First-principles data

Formula & Space group & System & Method & Remark & Result & expt. \\
\hline
NiPdAg$_2$O$_4$ & #10 & -1% biaxial strain parallel to (001) & DFT-r2SCAN & - & energy relative to the unstrained cell 1.434 meV/atom; mean in-plane stress, positive in tension -1.844 GPa & - \\
Co$_6$Zn$_3$Si$_2$Ge & #65 & +2% biaxial strain parallel to (001) & OFR2 & - & volume 11 Å³/atom & - \\
Cs2RbInF4 & P2/m, No. 10 & - & DFT-PBEsol & - & formation energy -2.3 eV/atom & - \\
ZrRh$_2$ & #227 & - & DFT-r2SCAN & - & formation energy -0.7 eV/atom & - \\
Li$_4$OCl$_2$ & #139 & - & DFT-PBEsol & - & bulk modulus 45 GPa & - \\
rhombohedral bismuth telluride & #166 & [1$\bar{1}$00] axis strained uniaxially by -3.6% & r²SCAN+D4 & - & volume 35 Å³/atom & unstrained Bi2Te3 (R-3m): volume 33.95 Å³/atom (diffraction) \\
NiAs-type AlP & P63/mmc & at 2 GPa & PET-OMat-S (machine-learned potential) & - & volume 16 Å³/atom & - \\
MgZn$_6$Se$_5$Te$_2$ & #160 & - & GW (G0W0 from r²SCAN) & - & calculated band gap 1.6 eV & - \\
MoRh$_2$Al$_3$ & #123 & - & DFT-HSE06 & - & density of states within about 0.2 eV of the Fermi level 0.390 states/eV per atom & - \\
CaAuAgSiGe & #20 & - & DFT-r2SCAN & - & density 7.560 g/cm³; mean distance to the nearest neighbour 2.609 Å; lattice constant a 6.117 Å; lattice constant b 10.49 Å; lattice constant c 6.101 Å; mean distance from Ge to its 5 nearest neighbours 2.592 Å & - \\
AgBC$_4$P$_3$N & #160 & - & PBEsol+D3(BJ) & doubtful & mean electron effective mass 1.79 m_e & - \\
CuGaSn & #216 & - & N12 & - & lowest optical phonon at the zone centre (negative if imaginary) 132.7 cm⁻¹ & - \\
Ca$_4$BiSeSI & #119 & - & WC & - & volume 29 Å³/atom & - \\
SrIrRhSe6 & P312 & - & DFT-PBEsol & - & density 6.874 g/cm³; mean distance to the nearest neighbour 2.544 Å; lattice constant a 6.861 Å; lattice constant c 5.075 Å; mean distance from the Se site to its 2 nearest neighbours 2.490 Å & - \\
Fr2K3I2Br3 & C2/m & - & r²SCAN+SOC & - & formation energy -1.9 eV/atom & - \\
Sr$_2$InNbO$_6$ & #225 & - & r²SCAN+D3(BJ)-ATM & - & formation energy -2.9 eV/atom & - \\
ordered Ge$_{1.5}$Si$_{1.5}$C & #25 & under 3 GPa & DFT-HSE06 & without LO-TO splitting & highest zone-center phonon frequency 671 cm-1 & - \\
CuAlSTe & Cc & - & DFT-PBEsol & - & formation energy -0.5 eV/atom & - \\
FePdP & P4/nmm & - & DFT-r2SCAN & - & lattice constant a 3.599 Å; lattice constant c 5.874 Å; density 8.436 g/cm³; mean distance to the nearest neighbour 2.249 Å & - \\
HfCuSi$_2$ & #129 & -2.4% biaxial strain parallel to (001) & DFT-PBEsol & without LO-TO splitting & highest zone-center phonon frequency 378 cm-1 & - \\
LiAgTa$_2$O$_6$ & #146 & - & DFT-HSE06 & doubtful & hole mass (harmonic mean over directions) 1.685 m_e & - \\
TaW$_2$Nb$_2$ & #139 & - & PBEsol+SOC & doubtful: it includes the strain energy of another functional's geometry & formation energy 0.0 eV/atom & - \\
Tl$_4$O$_4$ClFI$_2$ & #42 & - & DFT (LDA) & - & volume 22 Å³/atom & - \\
BaRh$_2$Zn & #166 & - & DFT-PBEsol & doubtful & Drude plasma energy (along c) 1.214 eV & - \\